Simulation summary

Ba2Ru3O10 [C2/m, No. 12]
functional: DFT (r2SCAN)
largest atomic magnetic moment: 1.12 μB
saturation magnetization: 0.01 T
abs(P(E_F)): 4 %

BiTaO4 [Pnna]
functional: strained cells' stresses (r2SCAN+rVV10)
longitudinal (P-wave) modulus fed into AMSET: 174 GPa

ordered Hf0.75Zr0.25N [P-6m2, No. 187]
functional: DFT (r2SCAN)
ω_log: 30.3 meV
λ_ep⟨(ħω)²⟩ with the r²SCAN functional: 270 meV²

Th3B2C3 [P2/m, No. 10]
functional: phonons alone in r2SCAN, at 300 K
r2SCAN electron mean free path at room temperature: 4.6 nm

GaAs (gallium monoarsenide)
functional: DD-r2SCANH with spin-orbit coupling
calculated band-gap energy: 1.26 eV
measured: band gap 1.4 eV (cubic, 298 K)

Sc3PtSi3 [Pnma]
functional: DFT (r2SCAN)
V/N: 17.2 A^3/atom

tetragonal BaNi2As2 [I4/mmm]
functional: r2SCAN+rVV10, from the optical spectrum
ħω_p (Drude): 4.58 eV
measured: plasma energy 4.67 eV (single crystal, in the basal plane, 300 K, reflectance)

Mg2SnSiP4 [I-4]
functional: hybrid DFT (HSE06)
V/N: 22.8 A^3/atom

ordered GaAs0.75P0.25 [P-43m, No. 215]
functional: r2SCAN+rVV10
formation energy: -0.45 eV per atom

ilmenite-type magnesium titanium trioxide
functional: r2SCAN with the gap of HSE06, with independent particles
maximum principal long-wavelength index of refraction: 2.10
single-oscillator energy E_0: 8.4 eV

K2Zn3Se4 [Ibam]
functional: hybrid DFT (HSE06)
calculated smallest direct gap: 3.01 eV
calculated electronic band gap E_g with SOC included: 2.83 eV
D_calc: 4.12 g/cm^3
signed distance to the hull of all other phases (positive above): 0 meV/atom
measured: K2Zn3Se4 (P2/c): band gap 3.0 eV (powder, diffuse reflectance)

Cd2Mn3O8 [C2/m, No. 12]
functional: hybrid DFT (HSE06)
calculated band-gap energy: 3.15 eV